First-principles data

Crystal, Symmetry, System, Method, Remark, Result, experimental value
GaAlSb₂ (11-20), No. 156, thickness t = 11.0 Å, PBE, -, electron affinity 3.9 eV, -
ZrTiO₄, No. 88, -, r2SCAN, -, energy of formation -3.5 eV per atom, "ZrTiO4 (alloy, Pbcn): formation enthalpy = -2024 kJ/mol (298 K, oxide-melt solution calorimetry)"
MnP₂SnSe₄S₂, -, 2D form, r2SCAN, -, electron affinity 3.9 eV, -
rock-salt YBi, Fm-3m, "(001) surface, 12.7 Å film", PBE, -, mean distance to the nearest neighbour 3.121 Å; distance between the film's outermost nuclei 9.833 Å; shortest distance between two atoms 3.068 Å, -
TaWGe2Si2, -, "(100) film, about 8 Å thick (on the ordered crystal's own axes), with Pt for the outermost Ge", PBE, -, work function 4.8 eV, -
TiSi2-type TiGe₂ (010), -, thickness t = 10.8 Å, r2SCAN, -, work function 4.6 eV, -
SnGeSb4Se8, Cm, "sheet, 1 layer", PET-OMat-S+D3(BJ) (machine-learned potential), -, energy of formation -0.2 eV per atom, -
Zr₃Cl₂F₄, -, 2D form, PET-MAD-S 1.6+D3(BJ) (machine-learned potential), -, highest zone-centre vibration of the computed cell 478.3 cm⁻¹, -
Zn4SnGeSi2N8, P1, -, r2SCAN0, doubtful: it includes the strain energy of another functional's geometry, energy of mixing from Zn2GeSiN4 and Zn2SnSiN4 in the Pc structure 0.730 meV/atom, -
NbSiC₂ (11-20), No. 160, thickness t = 6.4 Å, PET-MAD-S 1.6 (machine-learned potential), -, surface energy 2.1 J/m², -
NiAu (001), No. 12, thickness t = 12.9 Å, PBEsol, -, work function 5.3 eV, -
W₃Mo₂, No. 69, -, PET-OMat-S (machine-learned potential), -, volume 16 Å³ per atom, -
GeSi₂N₄, No. 11, "neutral antisite silicon on the germanium sublattice (Si_Ge), 28 atoms per supercell", HSE03, -, calculated widest gap near the Fermi level 4.831 eV; calculated gap between filled and empty levels 4.831 eV, -
MoB₄ (110), No. 71, thickness t = 7.6 Å, rev-vdW-DF2, doubtful: it includes the strain energy of another functional's geometry, surface energy 2.3 J/m², -
ZrCoNiSi₂ (100), No. 119, thickness t = 3.7 Å, PBEsol, -, net moment 0.0 μB per atom, -
MgIn, Amm2, -, r2SCAN, -, lattice constant a 4.760 Å; lattice constant b 3.371 Å; lattice constant c 5.888 Å; density 4.891 g/cm³; mean distance to the nearest neighbour 3.078 Å; mean distance from In to its 12 nearest neighbours 3.232 Å, -